Y2B3C in Pmm2
functional: r²SCAN
volume-normalized absorption cross section of a small nanosphere in water (400–700 nm): 15 μm²/μm³
volume-normalized absorption cross section of a small nanosphere in water (700–1350 nm): 12 μm²/μm³

BaZn3Sb3 in R-3
functional: r²SCAN+rVV10
n(Sb 5p) per atom summed over filled states: 4.5
antimony 5p band centre (filled states only, Fermi level at zero): -2.05 eV

C4H4CaO6 in C2/c
functional: r²SCAN+rVV10 shifted to the HSE06 gap
direct absorption onset at α = 1 μm⁻¹: 6.42 eV
calculated absorption onset energy minus bandgap: 0.11 eV
direct absorption onset at α = 10 μm⁻¹: 6.88 eV
direct contribution to the absorption coefficient at 589 nm: 0.00 per μm
theoretical maximum power conversion efficiency of a 0.5 μm thick solar cell from direct absorption: 0.0 %

HfTi3C2 in P-3m1
functional: r²SCAN
ε″ (interband, 0.5 eV): 44
ε″ (interband, 0.75 eV): 34
ε″ (interband, 1 eV): 27
ε″ (interband, 1.25 eV): 16
ε″ (interband, 1.5 eV): 14
ε″ (interband, 2 eV): 10

Eu3Al2P4 in C2/c
functional: r²SCAN
electronic DOS at the Fermi energy: 0.069 per eV per atom

LaRuIn5 in P4/mmm, 99Ru Mössbauer parameters
functional: r²SCAN
Ru Mössbauer shift δ (w.r.t. Ru metal): -0.59 mm/s
quadrupolar coupling constant at the Ru nucleus: -0.01 mm/s

Li4Tb3ErTe8 in R-3m
functional: r²SCAN+rVV10 shifted to the HSE06 gap
n∞: 2.78
high-frequency relative permittivity: 7.73
real part of the complex refractive index at 589 nm: 3.18
birefringence in the long-wavelength limit: 0.136
birefringence at 589 nm: 0.273
direct absorption onset at α = 1 μm⁻¹: 2.77 eV

C8H14Cl4O5Sn2 in P-1
functional: r²SCAN+rVV10
E_hull: 265 meV per atom
atomization energy per atom: 4.15 eV atom⁻¹
crystallographic density Dx: 2.31 g/cm^3
SOC-corrected formation energy: -0.491 eV atom⁻¹

RbSn2Cl5 in I4/mcm
functional: r²SCAN+rVV10
hole effective mass in the ab plane: 1.7 m_e
mh* along c: 2.2 m_e

Y2S3 (diyttrium trisulfide) in R-3c
functional: r²SCAN+rVV10
shear modulus of elasticity: 27.9 GPa
elastic modulus: 74.7 GPa
transverse contraction ratio: 0.34
crystallographic density Dx: 3.62 g/cm^3
K: 77.3 GPa
AU: 0.17
observed: Y2S3 (δ, P21/m): density = 3.87 g/cm³

AmSe2At2 in P-1
functional: r²SCAN+rVV10
average atomic basin volume of americium from Bader analysis: 21.3 Å3
average atomic basin volume of selenium from Bader analysis: 31.2 Å3
average atomic basin volume of astatine from Bader analysis: 48.1 Å3

K2ThI6 in P-31m
functional: r²SCAN+rVV10 shifted to the HSE06 gap
direct absorption onset at α = 1 μm⁻¹: 4.48 eV
calculated absorption onset energy minus bandgap: 0.22 eV
direct absorption onset at α = 10 μm⁻¹: 4.54 eV
direct contribution to the absorption coefficient at 589 nm: 0.00 per μm
theoretical maximum power conversion efficiency of a 0.5 μm thick solar cell from direct absorption: 0.0 %

AuCrI4 in C2/c
functional: r²SCAN+U+rVV10
EFG Vzz (Cr): -0.22 ×10²¹ V/m²
electric field gradient asymmetry η at the chromium nucleus: 0.58
size of the Cr NMR quadrupolar coupling CQ: 0.790 MHz
frequency of the uppermost Cr NQR line: 0.416 MHz

TaW7 in Im-3m
functional: r²SCAN
single-crystal elastic constant C11: 528 GPa
single-crystal elastic constant C12: 200 GPa
single-crystal elastic constant C44: 133 GPa

C12H10Cl2N2S2 in Cc
functional: r²SCAN+rVV10
bandgap pressure coefficient αP: -29.5 meV/GPa
calculated volume deformation potential of the band gap aV: 0.37 eV
calculated dE_g^dir/d ln V: 0.19 eV
K: 12.5 GPa

BaPd5Sn3 in Cmcm
functional: r²SCAN
(ρλ)_max (worst transport axis): 30.9 ×10⁻¹⁶ Ω m²

Ca2Pt4InGa3 in P-4m2
functional: r²SCAN
electronic DOS at the Fermi energy: 0.43 per eV per atom

CaLa2MgNi in P4/mmm
functional: r²SCAN
EFG Vzz (Ni): -12.4 ×10²¹ V/m²
electric field gradient asymmetry η at the nickel nucleus: 0.00
size of the Ni NMR quadrupolar coupling CQ: 48.6 MHz
frequency of the uppermost Ni NQR line: 24.3 MHz

Y4ZnS3 in I4/mmm
functional: r²SCAN
ε″ (interband, 0.5 eV): 46
ε″ (interband, 0.75 eV): 24
ε″ (interband, 1 eV): 19
ε″ (interband, 1.25 eV): 16
ε″ (interband, 1.5 eV): 14
ε″ (interband, 2 eV): 10

KCm2NbO6 in C2/m
functional: r²SCAN
E(VB) − E(VB−1) in the spin channel of the valence-band maximum: 0.33 eV

Cs3Ce2ScTe6 in C2/m
functional: r²SCAN+rVV10
occupied Sc 3d band centre relative to the VBM: -2.25 eV
n(Te 5s) per atom summed over filled states: 1.7
occupied Te 5s band centre relative to the VBM: -10.65 eV
n(Te 5p) per atom summed over filled states: 4.8
occupied Te 5p band centre relative to the VBM: -2.12 eV

FePd2Zn in P4/mmm
functional: r²SCAN
plasma frequency: 6.26 eV
rms electron group velocity at EF: 6.80 ×10⁵ m/s
ρλ: 10.4 ×10⁻¹⁶ Ω m²
smallest intraband plasma frequency: 5.84 eV
plasma frequency along the direction where it is highest: 7.02 eV
ρ × λ (best axis): 9.91 ×10⁻¹⁶ Ω m²

CoPd3 in P63/mmc
functional: r²SCAN
saturation magnetisation μ_0M_s: 0.65 T
spin polarization at the Fermi level: -73 %
observed: CoPd3 (alloy, Fm-3m): saturation moment per atom = 0.85 μB (magnetic induction)

MnSO4 (manganous sulfate) in Pmn21
functional: r²SCAN+U shifted to the HSE06 gap
direct absorption onset at α = 1 μm⁻¹: 6.55 eV
calculated absorption onset energy minus bandgap: 0.44 eV
direct absorption onset at α = 10 μm⁻¹: 6.87 eV
direct contribution to the absorption coefficient at 589 nm: 0.00 per μm
theoretical maximum power conversion efficiency of a 0.5 μm thick solar cell from direct absorption: 0.0 %